Simulation summary

At the DFT-PBEsol level, zirconium titanate (P21/m, monoclinic) shows an a of 6.176 Å, a cell length b of 3.623 Å, a length of lattice vector c of 6.685 Å, a density ρ of 4.954 g/cm^3, a ⟨d_NN⟩ of 1.905 Å and a conventional unit cell angle β of 114.5 deg. In experiments on ZrTiO4 (orthorhombic, Pbcn), the density is 5.15 g/cm³ (theoretical density from unit cell).
At the DFT-PBEsol level, TaScO2 (Pnnm, orthorhombic) (biaxial ε_∥ = +0.5%, (100) plane) shows an a of 4.929 Å, a cell length b of 6.118 Å, a length of lattice vector c of 2.845 Å, a density ρ of 9.985 g/cm^3, a ⟨d_NN⟩ of 2.242 Å and a minimum distance from O to its nearest neighbors of 2.242 Å.
According to DFT-PBE, Ta2NbMoC4 (Cm) (+0.8% biaxial strain in the (001) plane) has an a of 10.48 Å, a cell length b of 3.168 Å, a length of lattice vector c of 5.464 Å, a density ρ of 11.13 g/cm^3, a ⟨d_NN⟩ of 2.202 Å and a minimum distance from C to its nearest neighbors of 2.189 Å.
At the DFT-r2SCAN level, pyrophanite (manganese titanate) (R-3, rhombohedral) shows an a of 5.123 Å, a length of lattice vector c of 14.23 Å, a density ρ of 4.646 g/cm^3, a ⟨d_NN⟩ of 1.927 Å, a minimum distance from O to its nearest neighbors of 1.886 Å and a distance from oxygen to the furthest atom in its first coordination sphere of 2.244 Å. Measurements on it find a = 5.136, c = 14.279 Å (ilmenite, ceramic, 300 K, hexagonal setting, powder XRD) and a density of 4.54 g/cm³ (298 K).
At the DFT-PBEsol level, A15 AuV3 shows an a of 4.825 Å, a density ρ of 10.34 g/cm^3 and a ⟨d_NN⟩ of 2.484 Å. Experiment gives it a = 4.88 Å (A15).
According to DFT-PBEsol, Pb6O (P-31c, trigonal) (biaxial ε_∥ = -3%, (0001) plane) has an a of 5.885 Å, a length of lattice vector c of 12.11 Å, a density ρ of 11.52 g/cm^3, a ⟨d_NN⟩ of 2.523 Å, a minimum distance from O to its nearest neighbors of 2.523 Å and a distance from oxygen to the furthest atom in its first coordination sphere of 2.523 Å.
According to rev-vdW-DF2, lead(II) sulfide (Cmcm, orthorhombic) has an a of 4.137 Å, a cell length b of 11.72 Å, a length of lattice vector c of 4.290 Å, a density ρ of 7.640 g/cm^3 and a ⟨d_NN⟩ of 2.712 Å. In experiments on PbS (galena, Fm-3m), the density is 7.6 g/cm³.
According to DFT-PBEsol, SnGe4Se3Te2 (R3m, rhombohedral) has an a of 4.073 Å, a length of lattice vector c of 51.03 Å, a density ρ of 6.125 g/cm^3 and a ⟨d_NN⟩ of 2.781 Å.
At the DFT-PBE level, Ni3Co3FePt (P4mm, tetragonal) (biaxial ε_∥ = -1.5%, (001) plane) shows an a of 3.540 Å, a length of lattice vector c of 7.359 Å, a density ρ of 10.87 g/cm^3, a ⟨d_NN⟩ of 2.501 Å, a minimum distance from Ni to its nearest neighbors of 2.497 Å and a distance from nickel to the furthest atom in its first coordination sphere of 2.620 Å.
At the DFT-PBEsol level, CsReN2F2 (C2/c) (-2% uniaxial strain along [100]) shows an a of 9.032 Å, a cell length b of 8.001 Å, a length of lattice vector c of 6.532 Å, a density ρ of 5.756 g/cm^3, a ⟨d_NN⟩ of 1.997 Å and a minimum distance from N to its nearest neighbors of 1.743 Å.
According to DFT-PBE, TiO2 (C2221) has an a of 5.938 Å, a cell length b of 10.29 Å, a length of lattice vector c of 9.683 Å, a density ρ of 1.794 g/cm^3 and a ⟨d_NN⟩ of 1.817 Å. Measurements on TiO2 (rutile, P42/mnm) find a density of 4.24 g/cm³ (specific gravity).
According to DFT-r2SCAN, IrTe2 (C2/m) (+2% biaxial strain in the (001) plane) has an a of 20.46 Å, a cell length b of 4.110 Å, a length of lattice vector c of 5.285 Å, a density ρ of 10.03 g/cm^3, a ⟨d_NN⟩ of 2.666 Å and a minimum distance from Te to its nearest neighbors of 2.644 Å. When IrTe2 (C2/m) is measured, a = 19.945, b = 3.996, c = 5.313 Å (powder XRD, on the paper's own axes). When unstrained IrTe2 (P-3m1) is measured, the density is 10.3 g/cm³ (X-ray density).
At the DFT-PBEsol level, MnZnS2 (Cm) (+2% biaxial strain in the (010) plane) shows an a of 6.618 Å, a cell length b of 3.746 Å, a length of lattice vector c of 6.803 Å, a density ρ of 3.837 g/cm^3, a ⟨d_NN⟩ of 2.324 Å and a minimum distance from Zn to its nearest neighbors of 2.329 Å.
At the DFT-PBE level, InAuSSe (R3m, rhombohedral) (P = 2 GPa) shows an a of 3.917 Å, a length of lattice vector c of 18.86 Å, a density ρ of 8.406 g/cm^3, a ⟨d_NN⟩ of 2.725 Å, a minimum distance from In to its nearest neighbors of 2.724 Å and a distance from indium to the furthest atom in its first coordination sphere of 2.831 Å.
At the DFT-PBEsol level, NiFeB2 (Pmn21, orthorhombic) shows an a of 3.070 Å, a cell length b of 5.097 Å, a length of lattice vector c of 3.931 Å, a density ρ of 7.351 g/cm^3 and a ⟨d_NN⟩ of 1.959 Å.
According to DFT-r2SCAN, alpha-gallium(III) oxide (under uniaxial strain of +2% in the [0001] direction) has an a of 4.976 Å, a length of lattice vector c of 13.74 Å, a density ρ of 6.338 g/cm^3, a ⟨d_NN⟩ of 1.937 Å, a minimum distance from O to its nearest neighbors of 1.937 Å and a distance from oxygen to the furthest atom in its first coordination sphere of 2.082 Å. In the lab, unstrained Ga2O3 (corundum, R-3c) shows a = 4.982, c = 13.439 Å. In the lab, unstrained Ga2O3 (α, R-3c) shows a density of 6.44 g/cm³ (X-ray density).
At the DFT-PBE level, Ti2Si3C5 (R3m) (-1.5% biaxial strain in the (0001) plane) shows an a of 3.127 Å, a length of lattice vector c of 39.95 Å, a density ρ of 3.535 g/cm^3, a ⟨d_NN⟩ of 1.923 Å, a minimum distance from C to its nearest neighbors of 1.893 Å and a distance from carbon to the furthest atom in its first coordination sphere of 2.091 Å.
According to DFT-r2SCAN, Zn2Cd2S3Se (R3m, rhombohedral) has an a of 4.005 Å, a length of lattice vector c of 80.08 Å, a density ρ of 4.755 g/cm^3, a ⟨d_NN⟩ of 2.429 Å, a minimum distance from Cd to its nearest neighbors of 2.510 Å and a distance from cadmium to the furthest atom in its first coordination sphere of 2.619 Å.
According to PBE+D3(BJ), SbTaS4 (Cm, monoclinic) (P = 1.5 GPa) has an a of 11.71 Å, a cell length b of 3.408 Å, a length of lattice vector c of 6.286 Å, a density ρ of 5.808 g/cm^3, a ⟨d_NN⟩ of 2.475 Å and a minimum distance from Ta to its nearest neighbors of 2.401 Å.
At the DFT-PBE level, NiCo4Rh2 (Imm2, orthorhombic) (biaxial ε_∥ = -0.8%, (100) plane) shows an a of 2.609 Å, a cell length b of 3.561 Å, a length of lattice vector c of 17.86 Å, a density ρ of 10.01 g/cm^3, a ⟨d_NN⟩ of 2.449 Å and a minimum distance from Ni to its nearest neighbors of 2.427 Å.
According to DFT-PBEsol, FeCoN2 (P-4m2, tetragonal) has an a of 2.957 Å, a length of lattice vector c of 4.209 Å, a density ρ of 6.442 g/cm^3, a ⟨d_NN⟩ of 1.807 Å, a minimum distance from Fe to its nearest neighbors of 1.800 Å and a distance from iron to the furthest atom in its first coordination sphere of 1.800 Å.
At the DFT-PBEsol level, Ti2TaBa3O9 (Cmmm, orthorhombic) (under uniaxial strain of +1% in the [001] direction) shows an a of 5.658 Å, a cell length b of 16.97 Å, a length of lattice vector c of 4.051 Å, a density ρ of 7.108 g/cm^3, a ⟨d_NN⟩ of 2.151 Å and a minimum distance from Ti to its nearest neighbors of 1.974 Å.
At the DFT-PBE level, CoFe3 (R-3m, rhombohedral) shows an a of 2.483 Å, a length of lattice vector c of 24.22 Å, a density ρ of 8.721 g/cm^3, a ⟨d_NN⟩ of 2.465 Å, a minimum distance from Co to its nearest neighbors of 2.483 Å and a distance from cobalt to the furthest atom in its first coordination sphere of 2.493 Å.
According to rev-vdW-DF2, MoW3Se5Te3 (P3m1, trigonal) has an a of 3.392 Å, a length of lattice vector c of 26.96 Å, a density ρ of 8.807 g/cm^3, a ⟨d_NN⟩ of 2.613 Å, a minimum distance from Te to its nearest neighbors of 2.721 Å and a distance from tellurium to the furthest atom in its first coordination sphere of 2.729 Å.